Computed values

Calculations on monoclinic Ca2In2I3Cl3 in Cm with DFT (PBEsol) yield a bulk modulus of 17 GPa. Calculations on La2Co2PbSi in P4mm with DFT (PBEsol) yield a bulk modulus of 66 GPa. With DFT (PBEsol), we obtain for tetragonal Mg6LaTi in P4/mmm (remark: not the ground state) a bulk modulus of 41 GPa. With DFT (PBEsol), we obtain for Pb2CGe in P-4m2 a bulk modulus of 58 GPa. With DFT (PBEsol), we obtain for scheelite-type YVO4 in I41/a a bulk modulus of 154 GPa. Experimentally, YVO4 (I41/a) has a bulk modulus of 138 GPa (powder, high-pressure XRD). Calculations on Cd6Zn2SSe7 in P3m1 with Stillinger-Weber (force field) yield a bulk modulus of 58 GPa. With r2SCAN+rVV10, we obtain for rhombohedral Ga2SeTe2 in R-3m (remark: doubtful: it relaxed to a cell whose proportions differ from the given one's by over 8%) a bulk modulus of 34 GPa. When Ga2SeTe2 (defect zincblende, aperiodic 2D vacancy structures, F-43m) is measured, the bulk modulus is 38 GPa (powder, 300 K, high-pressure X-ray diffraction in diamond anvil cell). Calculations on cubic sodium hydride (NaH) in Fm-3m with DFT-LDA yield a bulk modulus of 28 GPa. As measured, it has a bulk modulus of 19 GPa (NaCl). Calculations on TaIrAl in Imma with PET-OMat-S (machine-learned potential) yield a bulk modulus of 221 GPa. Calculations on rhombohedral InSiP in R3m with DFT (PBEsol) yield a bulk modulus of 72 GPa. With DFT (PBEsol), we obtain for hexagonal Ti4C2SnP in P-6m2 a bulk modulus of 169 GPa. With PET-OMat-S (machine-learned potential), we obtain for rhombohedral CoAlF6 in R-3 a bulk modulus of 34 GPa. With rVV10, we obtain for monoclinic PtNiO4 in P2/m a bulk modulus of 81 GPa. Calculations on In2Ni2Te in P-6m2 with PET-OMat-S (machine-learned potential) yield a bulk modulus of 77 GPa. With PET-OMat-S (machine-learned potential), we obtain for tetragonal RbNaGa2Si2 in P4mm a bulk modulus of 15 GPa. Calculations on orthorhombic Pb3HgSeTe3 in Amm2 with HISS yield a bulk modulus of 29 GPa. Calculations on FePd in I41/amd with MEAM (force field) yield a bulk modulus of 159 GPa. With DFT (PBEsol), we obtain for Ba3SrMg2P4 in Cm a bulk modulus of 43 GPa. With r2SCAN meta-GGA, we obtain for Na2HgSnSe4 in I-4 a bulk modulus of 26 GPa. With DFT (PBEsol), we obtain for cubic Tl2NaRhF6 in Fm-3m a bulk modulus of 50 GPa. With PET-MAD-S 1.6+D3(BJ) (machine-learned potential), we obtain for hexagonal KLiSe in P-6m2 a bulk modulus of 25 GPa. With DFT (PBEsol), we obtain for trigonal MoSi2C3 in P3m1 a bulk modulus of 225 GPa. With MACE-MPA-0 (machine-learned potential), we obtain for CsRbOsO4 in I-4 a bulk modulus of 18 GPa. With HSE06 hybrid DFT, we obtain for PtPd2In in P4/mmm a bulk modulus of 174 GPa. Calculations on Mg2Zn5STe6 in R3m with DFT (PBEsol) yield a bulk modulus of 47 GPa. With PET-OMAD-S (machine-learned potential), we obtain for rhombohedral gallium(III) antimonide (GaSb) in R-3m a bulk modulus of 46 GPa. In the lab, GaSb (F-43m) shows a bulk modulus of 57 GPa. Calculations on cubic W7Ir in Pm-3 with DFT (PBEsol) yield a bulk modulus of 328 GPa. Calculations on tetragonal HfIr2Ga in I4/mmm with MACE-MPA-0 (machine-learned potential) yield a bulk modulus of 223 GPa. With DFT (PBEsol), we obtain for cubic HfAuCu4 in F-43m a bulk modulus of 178 GPa. With HSE06 hybrid DFT, we obtain for cubic Hf3TaO in Pm-3m a bulk modulus of 172 GPa. With DFT (PBEsol), we obtain for AuPt2Sn in P4/mmm a bulk modulus of 197 GPa. Calculations on tetragonal YScAu in I4mm with DFT (PBEsol) yield a bulk modulus of 66 GPa.